Mg₂CuSn in P4/mmm, No. 123, lattice parameters set to Mg₂AuSn values by HSE06 → near-Fermi-level density of states (DOS, window half-width ≈ 0.2 eV) 0.340 states/eV per atom
C₆Br₄O₆Ru₂ in C2/m, No. 12 by HSE06+D3(BJ) → theoretical direct band gap 3.582 eV
Ti6RhTe2 in P-62m by PBEsol → C33 194.0 GPa, C44 71.23 GPa, ν_VRH 0.307, longitudinal sound velocity v_l (polycrystalline) 5.605 km s⁻¹, polycrystalline transverse sound velocity 2.957 km s⁻¹, elastic-constant Debye temperature T_D 380.1 K
Sc₅AlSb₆ in R3, No. 146 by LDA (remark: doubtful: it includes the strain energy of another functional's geometry) → formation enthalpy -0.58 eV atom⁻¹
CdHg₂ZnTe₃S in Pm, No. 6 by PBEsol+U (remark: doubtful: it includes the strain energy of another functional's geometry) → ΔH_mix relative to CdHg₂ZnTe₄ (Amm2) and CdHg₂ZnS₄ (Amm2) 29.61 meV per atom
Nb in Fddd, -0.75% biaxial strain in the (010) plane by EAM (force field) (remark: without LO-TO splitting) → top zone-centre optical mode 187 cm⁻¹
Rh₂Sb in Fm-3m, No. 225 by BEEF-vdW → near-Fermi-level density of states (DOS, window half-width ≈ 0.2 eV) 0.454 states/eV per atom, average Fermi velocity 6.585 10⁵ m/s
YBi₃O₂S₄ in Cm, No. 8 by r²SCAN → mean nearest-neighbour (NN) distance of bismuth for a coordination number of 2 2.353 Å, mean nearest-neighbour (NN) distance of yttrium for a coordination number of 2 2.249 Å
Pb₄SSe₃ in R-3m, No. 166 by PBEsol → cell volume per atom 27.7 Å³ per atom
Rb₂Ca₂SbBi in P4mm, No. 99, under uniaxial strain of -1.5% in the [100] direction by r²SCAN → frequency of the lowest Γ-point optical mode (negative values denote imaginary frequencies) 45.70 cm⁻¹, average electronic part of the relative permittivity 5.721, static refractive index n(0) averaged over directions 2.392
Mg2CdZnTe2Se2 in Pmm2 by r2SCAN+D3(BJ)-ATM → m_e* 0.17 m₀
Rh₃Cu₆InSn₂ in C2/m, No. 12 by r2SCAN+D3(BJ)-ATM → theoretical bandgap energy 0.00 eV
NaLi₂Ag₃C₆ in R32, No. 155 by r²SCAN → m_e* 0.38 m₀
VTi3C2N2 in P4/mmm by rev-vdW-DF2 → near-Fermi-level density of states (DOS, window half-width ≈ 0.2 eV) 0.431 states/eV per atom
Li₂BaCaSbAs in C2/m, No. 12 by MACE-MPA-0 (machine-learned potential) → polycrystalline transverse sound velocity 2.483 km s⁻¹, elastic-constant Debye temperature T_D 276.6 K
CoAsO₄ in C2/m, No. 12 by r2SCAN+rVV10 → formation enthalpy -1.31 eV atom⁻¹
Sc₂O₂Te in P-3m1, No. 164 by RPA@r2SCAN (remark: doubtful: it includes the strain energy of another functional's geometry) → formation enthalpy -2.92 eV atom⁻¹
FeAl in Imma, +2% biaxial strain in the (001) plane by HSE06 (remark: doubtful: it relaxed to a cell whose proportions differ from the given one's by over 8%; without LO-TO splitting) → top zone-centre optical mode 364 cm⁻¹
Cs₂BaCd₂O₄ in C2/m, No. 12 by MACE-MPA-0+D3(BJ) (machine-learned potential) → formation enthalpy -1.59 eV atom⁻¹
orthorhombic tungsten phosphide, +4.5% (001) biaxial strain, out-of-plane dimension fixed by vdW-DF3-opt2 → near-Fermi-level density of states (DOS, window half-width ≈ 0.2 eV) 0.532 states/eV per atom, E(ε) − E(0) 71.33 meV per atom, mean in-plane stress σ_∥ (positive = tensile) 16.09 GPa
CsRb₂Ir₃S₆ in Cm, No. 8 by r2SCAN+SOC (remark: doubtful: it includes the strain energy of another functional's geometry) → ΔH_mix relative to CsIrS₂ (R3m) and RbIrS₂ (R3m) 3.697 meV per atom
LaO₂ in I4₁/amd, No. 141 by r²SCAN → crystallographic density D_x 4.581 g/cc, average nearest-neighbor distance 2.337 Å, cell parameter a 4.405 Å, length of lattice vector c 12.77 Å, closest interatomic contact involving lanthanum 2.337 Å
HgCd₄S₂Se₃ in R3m, No. 160 by PET-OMat-S (machine-learned potential) → formation enthalpy -0.53 eV atom⁻¹
MgCu₂In₂S₅ in Cm, No. 8, (010) plane strained biaxially by +3% by r²SCAN (remark: without LO-TO splitting) → top zone-centre optical mode 359 cm⁻¹
Rb4BeP2 in R-3m by r2SCAN+D3(BJ)-ATM → formation enthalpy -0.49 eV atom⁻¹
NaRhF₆ in R-3, No. 148 by r2SCAN+D3(BJ) → near-Fermi-level density of states (DOS, window half-width ≈ 0.2 eV) 0.683 states/eV per atom, spin polarization P close to the Fermi level -100 %, largest on-site spin moment 1.097 μB
α-titanium, under uniaxial strain of +1% in the [0001] direction by HSE06 → near-Fermi-level density of states (DOS, window half-width ≈ 0.2 eV) 0.567 states/eV per atom, average Fermi velocity 4.172 10⁵ m/s, E(ε) − E(0) 1.146 meV per atom, tension-positive uniaxial stress 2.221 GPa
BaS₃ (barium trisulfide) in P-42₁m, No. 113 by PBEsol+D3 → theoretical direct band gap 1.342 eV [experimental value: BaS3 (P-421m): optical gap 2.6 eV (give or take 0.1, at room temperature, from a Tauc plot of transmittance, on a polycrystalline film)]
Al₇PSb₆ in I-4m2, No. 119 by LDA → formation enthalpy -0.17 eV atom⁻¹
Sc₃PdGa₅ in P-62m, No. 189 by PET-OMat-S (machine-learned potential) → frequency of the lowest Γ-point optical mode (negative values denote imaginary frequencies) 91.18 cm⁻¹
La₂Ag in I4/mmm, No. 139 by r²SCAN (remark: doubtful: two programs disagree under PBEsol) → length of lattice vector c 12.30 Å
Na₄LiInO₄ in C2, No. 5 by HSE06 → formation enthalpy -1.36 eV atom⁻¹